[HSE06] Ag2Ga2SeSTe2 (space group #5): computed E_gap = 1.44 eV
[HSE06+BSE] SnHfSi2O8 (space group #65): refractive index at 589 nm including excitonic effects = 1.959
[PBEsol] TaCu5 (space group #65): E_form = 0.15 eV/atom
[HSE12s] Sn4S6TeSe (space group #8) (remark: doubtful): computed E_gap = 0.24 eV
[BLYP] InAsO4 (space group #65): computed minimum direct band gap = 0.247 eV
[PBEsol] Na2RuO2Cl4 (space group #139): E_form = -1.13 eV/atom
[GLLB-SC] GaAlN2 (space group P4/mmm): computed E_gap = 2.62 eV
[PBEsol] tetragonal scheelite LuNbO4: volume = 11.7 Å3/atom
[PET-OMat-S (machine-learned potential)] B4P3Sb (space group #156): wavenumber of the lowest-lying optical phonon at the Brillouin zone centre (negative if imaginary) = 92.03 1/cm
[SG4] HfZrCr4 (space group #216): volume = 14.5 Å3/atom
[GW (G0W0 from r2SCAN)] Pb6CdSe7 (space group #139), -1% biaxial strain in the (110) plane (remark: doubtful: the step to a band edge, which was taken from another method's bands, may not hold here): computed E_gap = 0.86 eV
[rVV10] GaPSe4 (space group #112), at 1.5 GPa: volume = 26.5 Å3/atom
[PBEsol] K2NaIBr2 (space group #71): ε_s = 6.4
[PBEsol] ScAl4As5 (space group #82): volume = 23.8 Å3/atom
[PET-OMAD-S (machine-learned potential)] Ca2Ta2O7 (space group #12): average lattice thermal conductivity at room temperature = 4.297 W m⁻¹ K⁻¹, mean phonon thermal conductivity κ_ph at room temperature, excluding phonon-isotope scattering = 4.304 W m⁻¹ K⁻¹
[r2SCAN+D3(BJ)] Ca4TeSeF4 (space group #65): E_form = -3.38 eV/atom
[rSCAN] VAl (space group #166): near-Fermi-level density of states (DOS, window half-width ≈ 0.2 eV) = 0.836 states/eV per atom, mean Fermi speed = 3.312 10⁵ m/s
[PET-OMat-S (machine-learned potential)] Cd5SSe2Te2 (space group #160): E_form = -0.39 eV/atom
[PBEsol] Sn2C (space group Fm-3m): volume = 20.4 Å3/atom
[LDA] Mg5Li (space group #189), on the lattice of Mg5Zn: near-Fermi-level density of states (DOS, window half-width ≈ 0.2 eV) = 0.317 states/eV per atom
[PBEsol] W2IrPt (space group #139): E_form = -0.26 eV/atom
[PET-OMat-S (machine-learned potential)] BaMn2P2 (space group #164): volume = 19.5 Å3/atom; vs measured: BaMn2P2 (I4/mmm): volume 21.29 Å³/atom (diffraction)
[HSE06] Mg4SnS4Te (space group #160): E_form = -1.18 eV/atom
[DD-RSH-CAM] MgY2Te4 (space group R-3m), on the lattice of MgBi2Te4: computed E_gap = 1.95 eV
[HSE06] ScInAl2N4 (space group #12), +1.6% biaxial strain in the (100) plane, other dimensions held: computed E_gap = 3.14 eV
[PBEsol] Hf2RhZn (space group #123): near-Fermi-level density of states (DOS, window half-width ≈ 0.2 eV) = 0.577 states/eV per atom, mean Fermi speed = 4.339 10⁵ m/s, polycrystalline shear modulus in the Voigt-Reuss-Hill approximation = 48.06 GPa, E_VRH = 130.6 GPa, elastic constant C11 = 204.8 GPa, elastic constant C12 = 145.7 GPa
[r2SCAN] Ta2CrRu (space group #123): E_form = -0.29 eV/atom
[PBEsol] FeIr3 (space group #166) (remark: doubtful: two programs disagree under PBEsol): net magnetic moment μ = 0.23 μB per atom
[r2SCAN] CuZn3Te4 (space group #215), -1% biaxial strain in the (110) plane: near-Fermi-level density of states (DOS, window half-width ≈ 0.2 eV) = 0.490 states/eV per atom, strain energy per atom = 1.387 meV per atom, avg. in-plane stress (+ = tension) = -0.847 GPa
[LDA] PdSnIn2 (space group #65) (remark: doubtful: it relaxed to a cell whose proportions differ from the given one's by over 8%): wavenumber of the lowest-lying optical phonon at the Brillouin zone centre (negative if imaginary) = -31.51 1/cm
[LDA] Mg3ZnO4 (space group #65) (remark: doubtful: it includes the strain energy of another functional's geometry): E_form = -2.69 eV/atom
[r2SCAN] MgLaCu2 (space group #225): volume = 20.3 Å3/atom